Simulation summary

| Formula | Symmetry | Case | Theory | Remark | Result | observed |
|---|---|---|---|---|---|---|
| InRhU | P-62m, no. 189 | (0001) in-plane biaxial strain of +1% | PBEsol | - | density of states N(E) averaged over approximately E<sub>F</sub> ± 0.2 eV 2.107 states/eV per atom; DOS spin polarization near E<sub>F</sub> 57.51 %; largest on-site spin moment 1.687 μB; energy relative to the unstrained structure 1.478 meV per atom; average in-plane stress (σ<sub>xx</sub> + σ<sub>yy</sub>)/2 (tensile > 0) 0.793 GPa | - |
| NiMo<sub>3</sub>V<sub>4</sub> | P4/mmm, no. 123 | - | optB86b-vdW+SOC | - | density of states N(E) averaged over approximately E<sub>F</sub> ± 0.2 eV 1.100 states/eV per atom; largest on-site spin moment 0.241 μB; largest absolute orbital contribution to an atom's magnetic moment 0.011 μB | - |
| Ir<sub>4</sub>Co<sub>4</sub>RhTi<sub>3</sub> | P2/m, no. 10 | - | PBEsol+DMFT | - | calculated energy band gap 0.00 eV | - |
| AgMgP | P4/nmm, no. 129 | - | BEEF-vdW | - | ΔE<sub>f</sub> -0.25 eV per atom | - |
| InPt<sub>4</sub>Ce | F-43m, no. 216 | +2% biaxial strain parallel to (001), zero out-of-plane strain | HSE06 | doubtful: the average over energy may be far from the value at the Fermi level itself, and can even change the other way | density of states N(E) averaged over approximately E<sub>F</sub> ± 0.2 eV 0.565 states/eV per atom | - |
| PdPt<sub>7</sub> | Fm-3m, no. 225 | - | GW (G0W0 from PBEsol) | - | calculated energy band gap 0.00 eV | - |
| HgCdBeTe<sub>3</sub> | Cm, no. 8 | - | r2SCAN | - | volume per atom 30.6 Å³/atom | - |
| C50H56F4N4S2 | P-1 | - | rMS-RPBEl | - | calculated energy band gap 0.47 eV | - |
| AlMoCo<sub>7</sub>Ta<sub>3</sub> | P3m1, no. 156 | - | PBEsol | - | density of states N(E) averaged over approximately E<sub>F</sub> ± 0.4 eV 1.080 states/eV per atom; DOS spin polarization near E<sub>F</sub> -2.22 %; largest on-site spin moment 0.168 μB | - |
| CuRhMg<sub>2</sub>O<sub>6</sub> | R3, no. 146 | under uniaxial strain of +3% in the [11-20] direction | r2SCAN | - | energy relative to the unstrained structure 5.309 meV per atom; σ<sub>uniaxial</sub> (tensile > 0) 5.857 GPa | - |
| Pb2HFBr2 | P-4m2 | - | HSE06 | - | calculated direct band gap 3.398 eV; hole conductivity effective mass (directional harmonic mean) 0.581 m_0 | - |
| TiSiC<sub>2</sub> | R3m, no. 160 | - | RPA@r2SCAN | - | ΔE<sub>f</sub> -0.10 eV per atom | - |
| AlInZn<sub>3</sub>Se<sub>6</sub> | R3, no. 146 | (0001) in-plane biaxial strain of +1.5% | HSE06 | - | strain perpendicular to the (0001) plane -0.667 % | - |
| PbCo<sub>2</sub>Ce<sub>2</sub>GeH<sub>2</sub> | P4mm, no. 99 | - | AM05 | - | calculated energy band gap 0.00 eV | - |
| ScInS<sub>2</sub> | P2, no. 3 | - | PBEsol | - | mass density 4.295 g/cm³; mean distance to the closest neighbouring atom 2.603 Å; unit cell dimension a 7.248 Å; cell parameter along the b axis 3.363 Å; lattice constant c 7.402 Å; angle between the a and c axes of the conventional cell 106.4 deg | - |
| orthorhombic tridymite (SiO<sub>2</sub>) | C222<sub>1</sub>, no. 20 | - | HSE06 | - | calculated direct band gap 7.406 eV | SiO2 (P42/mnm): optical gap 8.75 eV (single crystal, 290 K, optical absorption threshold) |
| Pb<sub>2</sub>SiS<sub>4</sub> | P2<sub>1</sub>/m, no. 11 | - | optB88-vdW | - | ΔE<sub>f</sub> -0.82 eV per atom | - |
| Ca4BiSe2Cl | I4/mmm | - | HSE06 | - | single-crystal elastic constant C33 76.36 GPa; single-crystal elastic constant C44 21.99 GPa; VRH Poisson's ratio 0.229; polycrystalline longitudinal sound velocity 4.304 km/s; S-wave velocity of the polycrystalline material 2.553 km/s; Debye temperature derived from elastic moduli 276.2 K | - |
| ScGaB<sub>2</sub>N<sub>4</sub> | I-4m2, no. 119 | - | r2SCANh | - | calculated energy band gap 1.74 eV | - |
| Ga5PSb4 | I-4 | at 3 GPa | r2SCAN | - | unit cell dimension a 9.322 Å; lattice constant c 5.903 Å; mass density 5.610 g/cm³; mean distance to the closest neighbouring atom 2.476 Å; ⟨d<sub>NN</sub>⟩ (Ga site, 4-fold coordination) 2.558 Å | - |
| CuPdTi<sub>4</sub> | P4/mmm, no. 123 | - | r2SCAN | - | ΔE<sub>f</sub> -0.29 eV per atom | - |
| SnCaO<sub>3</sub> | R-3, no. 148 | shear strain of +0.75% between the [0001] and [1-100] directions | PET-OMat-S (machine-learned potential) | - | energy relative to the unstrained structure 0.116 meV per atom; shearing stress 0.370 GPa | - |
| C12H32N2Se9 | C2 | - | optB88-vdW | doubtful | m<sub>e</sub>* 3.78 m_0 | - |
| Ga<sub>2</sub>Y<sub>2</sub>ScN<sub>5</sub> | Imm2, no. 44 | with the lattice vectors of ScIn<sub>2</sub>Ga<sub>2</sub>N<sub>5</sub> | HSE06 | - | calculated direct band gap 2.819 eV | - |
| Zn<sub>3</sub>Mg<sub>3</sub>S<sub>2</sub>Se<sub>4</sub> | P3m1, no. 156 | at 1 gigapascals | PET-OMat-S+D3(BJ) (machine-learned potential) | - | volume per atom 22.7 Å³/atom | - |
| CuYS<sub>2</sub> | C2/m, no. 12 | - | PBEsol | - | wavenumber of the lowest-lying optical phonon at the Brillouin zone centre (negative if imaginary) 85.22 cm^-1; average high-frequency dielectric constant 8.604; orientationally averaged refractive index in the long-wavelength limit 2.933 | - |
| AlLiS<sub>2</sub> | I-42d, no. 122 | - | LDA | - | ΔE<sub>f</sub> -1.45 eV per atom | - |
| Co<sub>7</sub>K<sub>4</sub>O<sub>16</sub> | P2<sub>1</sub>, no. 4 | - | CAM-B3LYP | - | volume per atom 12.4 Å³/atom | - |
| CO<sub>2</sub> | P4<sub>2</sub>/mnm, no. 136 | P42/mnm starting geometry | rVV10 | - | bulk modulus B<sub>0</sub> 10 GPa | CO2 (I, Pa-3): bulk modulus 6.1 GPa |
| SnIn<sub>2</sub>I<sub>4</sub> | C2/m, no. 12 | - | SG4 | - | hole conductivity effective mass (directional harmonic mean) 0.589 m_0 | - |
| Sn<sub>3</sub>Rh<sub>7</sub> | C2/m, no. 12 | under uniaxial strain of -1.5% in the [010] direction | MACE-MPA-0 (machine-learned potential) | - | volume per atom 15.8 Å³/atom | - |
| Co<sub>4</sub>Nb<sub>3</sub>Ge<sub>4</sub> | Immm, no. 71 | - | N12 | - | density of states N(E) averaged over approximately E<sub>F</sub> ± 0.4 eV 0.716 states/eV per atom | - |